Compound	Space group	System	Theory	Remark	V/N [Å3/atom]	experiment
Cu	Fm-3m	+3% uniaxial strain along [001]	PET-OMat-S (machine-learned potential)	-	11.9	unstrained Cu (Fm-3m): volume 11.58 Å³/atom (diffraction)
tetragonal Ga2AsBi	I-42d	pressurized to 3 GPa	SOGGA11-X	doubtful: the k-mesh, or the interpolation on it, may be too coarse	25.8	-